r2SCAN meta-GGA run on SrMo2O4 in P1 finished: density = 6.28 g/cc, ΔE vs. competing phases = 72 meV atom⁻¹, cohesive energy = 5.79 eV/atom
r2SCAN meta-GGA run on AuO2Ru in Imm2 finished: magnetic moment = 0.00 μ_B/atom
r2SCAN meta-GGA run on BaIrO6Ra2 in I4/m (remark: the magnetic order is undecided) finished: magnetic moment = 0.06 μ_B/atom
r2SCAN meta-GGA run on Ba2MgN3Sm in Pnma finished: formation energy from the elements = -0.91 eV/atom
r2SCAN meta-GGA run on AgMnPt4 in P4/mmm finished: formation energy from the elements = -0.33 eV/atom
r2SCAN meta-GGA run on Bi6NaZn in R3m finished: atomic volume = 33.2 Å³/atom
a learned potential, on a structure that the potential relaxed and DFT didn't run on B3MnRe3Ru3 in P63mc finished: mean atomic volume of the structure optimised with a machine-learned potential and not with DFT = 11.30 Å³/atom, MLFF formation energy E_form of the MLFF-optimised structure without DFT re-optimisation = -0.219 eV/atom, ML-potential decomposition energy (negative if stable, structure relaxed by the potential and not by DFT) = 32 meV atom⁻¹
r2SCAN+rVV10 run on ScBePS in P3m1, (11-20) surface finished: surface energy σ = 1.16 J/m^2
r2SCAN+rVV10 run on Ir2AsP3 in P21 finished: atomic volume = 15.8 Å³/atom
G0W0@r2SCAN run on Zn4B6O13 in I-43m finished: calculated difference between the direct and fundamental G0W0 band gaps without excitonic effects = 0.19 eV
r2SCAN+U run on BaCuFeO3 in P2/c finished: formation energy from the elements = -1.80 eV/atom
PBEsol+DMFT at 600 K with a fixed double counting run on Cu3Fe3Ni2 in P2/m finished: proportion of states on the magnetic ions at the poorer edge of the DMFT band gap, defined as 0 if the gap is absent or set by a broad band = 0.00 %, site-averaged persistent magnetic moment μ_Fe in DMFT = 2.01 μB
r2SCAN meta-GGA run on InMgN3Zr in P21 finished: density = 5.17 g/cc, ΔE vs. competing phases = 97 meV atom⁻¹, cohesive energy = 5.04 eV/atom
r2SCAN meta-GGA run on CaScCF in I41/a finished: magnetic moment = 0.00 μ_B/atom
r2SCAN+rVV10 run on WP2Se7 in P21 finished: density = 4.79 g/cc, ΔE vs. competing phases = 54 meV atom⁻¹, cohesive energy = 3.61 eV/atom
r2SCAN meta-GGA run on TbTe in P4/nmm finished: density = 8.14 g/cc, Fermi-level density of states = 0.459 per eV per atom
r2SCAN+rVV10 run on IrO3F in P21/c (remark: the magnetic order is undecided) finished: maximum local magnetic moment = 0.56 μB, saturation magnetization = 0.05 T, magnitude of the spin polarization at the Fermi level = 25 %, energy change from FM to the most stable non-FM ordering = -10 meV per magnetic atom
r2SCAN+U run on O5W2 in P2/m finished: density = 7.89 g/cc, ΔE vs. competing phases = 46 meV atom⁻¹, Fermi-level density of states = 0.13 per eV per atom
r2SCAN meta-GGA run on F3Ga (10-10) in R-3c finished: surface energy σ = 0.88 J/m^2
HSE06 hybrid DFT run on Cd3In4Se9 in C2 finished: calculated minimum vertical gap between the valence and conduction bands = 1.67 eV
anisotropic Eliashberg theory in PBEsol run on GeNi2V in P63/mmc finished: superconducting critical temperature T_c (anisotropic Migdal–Eliashberg) = 0.9 K
r2SCAN meta-GGA run on Ni3Sc2Si in P63/mmc finished: bulk modulus K = 156 GPa
r2SCAN+U run on LaV3O6 in Cmcm finished: magnetic moment = 0.00 μ_B/atom
HSE06 hybrid DFT run on Br9Cs3Fe2 in R-3c finished: calculated minimum vertical gap between the valence and conduction bands = 2.73 eV
PBE0 run on beta-cristobalite O2Si in I-42d finished: atomic volume = 15.4 Å³/atom; vs measured: O2Si (P3221): volume 12.54 Å³/atom (diffraction)
r2SCAN meta-GGA run on V8BC13H13Se16 in P3 finished: atomic volume = 14.3 Å³/atom
r2SCAN+rVV10 run on GaS5SnTa in P4/nmm finished: magnetic moment = 0.00 μ_B/atom
r2SCAN+rVV10 run on Fe3Ni3Sb4 in P2/m (remark: the magnetic order is undecided) finished: magnetic moment = 0.79 μ_B/atom
r2SCAN meta-GGA run on NaCl-type OSr finished: magnetic moment = 0.00 μ_B/atom
derived from LDA and from the RPA on formation and cohesion (on r2SCAN's orbitals) run on Cu2RuTi2 in I4/mmm finished: RPA correction to the DFT formation energy = 0.05 eV/atom
r2SCAN meta-GGA run on MoN5Sc3 in P63/mmc finished: atomic volume = 11.7 Å³/atom
r2SCAN+rVV10 run on BaTe4Y2 in C2/m finished: density = 5.05 g/cc, ΔE vs. competing phases = 49 meV atom⁻¹, cohesive energy = 4.79 eV/atom